First-principles data

formula, space group, system, lab value, theory, remark, result
W2Co3Al, Cmmm, "-3.6% biaxial strain in the (001) plane, other dimensions held", -, EAM (force field), -, lowest q = 0 optical phonon frequency ν_opt (minus sign if imaginary) 58.27 cm-1
BaPtGaSn2, No. 44, -, -, PBEsol, -, lowest q = 0 optical phonon frequency ν_opt (minus sign if imaginary) 38.57 cm-1
ordered Sn0.125Ge0.875, No. 121, -, -, PBEsol, doubtful: the cell and its end members may not have kept one structure, "mixing enthalpy (reference states: Sn and Ge, both in space group I41/amd) 17.02 meV atom⁻¹"
ordered Mg0.25Cd0.75Se0.25Te0.75, No. 38, -, -, GW (G0W0 from PBEsol), -, calculated VBM–CBM gap 1.4 eV
CaMg3Au4, No. 123, -, -, r2SCAN+D3(BJ)+SOC, -, density of states within about 0.2 eV of the Fermi energy 0.306 states/eV per atom
B1 aluminium nitride, -, ε_biax = -1.2% in the (001) plane, unstrained AlN (phase not stated): band gap = 6.3 eV (5 K), r2SCAN+D3(BJ)-ATM, -, calculated VBM–CBM gap 5.6 eV
MnZn6CoN2, No. 139, -, -, r2SCAN, doubtful: the cell isn't fully relaxed, cell volume per atom 13 Å³ per atom
CaPdGaGe, R3m, -, -, PBEsol, -, K0 70 GPa
AlBN2, P-4m2, at 2.5 GPa, -, r2SCAN, without LO-TO splitting, highest-frequency Γ mode without LO–TO splitting 960 cm-1
ScZn2, No. 227, -, -, BEEF-vdW, -, cell volume per atom 17 Å³ per atom
ordered LiBa0.5Sr0.5Sb, No. 164, -, -, r2SCAN, -, lowest q = 0 optical phonon frequency ν_opt (minus sign if imaginary) 71.03 cm-1
Ta2MoSi, No. 40, -, -, r2SCAN, "doubtful: the average over energy may be far from the value at the Fermi level itself, and can even change the other way", density of states within about 0.2 eV of the Fermi energy 0.485 states/eV per atom
L12 Fe3Ga, Pm-3m, -, -, PBEsol, -, net magnetic moment μ 1.7 Bohr magnetons per atom
Sn3Cd2HgTe6, No. 156, -, -, PET-MAD-S 1.6 (machine-learned potential), -, lowest q = 0 optical phonon frequency ν_opt (minus sign if imaginary) -26.07 cm-1
theta-aluminum(III) oxide, -, "ε_[010] = -1%, uniaxial", unstrained Al2O3 (C2/m): volume = 9.37 Å³/atom (diffraction), rigid-ion Morse (force field), -, cell volume per atom 9 Å³ per atom
ordered Cd0.5Zn0.5Se0.25Te0.75, No. 115, -, -, PBE0, -, cell volume per atom 30 Å³ per atom
LaAuGa2, No. 166, ε_biax = -1.5% in the (0001) plane, -, PBEsol, -, calculated VBM–CBM gap 0.0 eV
Cu2CdGeS2Se2, No. 42, "-3.6% biaxial strain parallel to (001), zero out-of-plane strain", -, HSE06, -, calculated minimum direct band gap 1.502 eV; ⟨σ∥⟩ (tension positive) -6.336 GPa
LiNbOsPb, No. 216, -, -, SevenNet-l3i5+D3(BJ) (machine-learned potential), -, C11 162.3 GPa; C12 187.1 GPa; C44 29.70 GPa
NbSe2H, No. 160, -, -, rev-vdW-DF2, without LO-TO splitting, highest-frequency Γ mode without LO–TO splitting 1249 cm-1
SrMoO4, C2/c, on the lattice of HgMoO4, -, DD-PBE0, -, calculated minimum direct band gap 5.451 eV
RbLiPdF6, No. 149, -, -, SevenNet-0 (machine-learned potential), -, shear modulus (VRH average) 10.78 GPa; Hill Young's modulus EH 28.30 GPa; C11 42.43 GPa; C12 21.93 GPa; C13 15.42 GPa; C33 37.71 GPa
ordered Sc0.25Ga0.5Al0.25N, No. 38, "ε_[100] = +1.5%, uniaxial", -, r2SCAN, -, cell volume per atom 12 Å³ per atom
ordered Cs0.5Rb1.5NiO2, No. 38, -, -, PBEsol, -, highest Γ-point phonon frequency of the simulation cell 838.8 cm-1; largest atomic spin magnetic moment 1.206 μB; alloy formation enthalpy from the I4/mmm parent compounds Cs2NiO2 and Rb2NiO2 6.036 meV atom⁻¹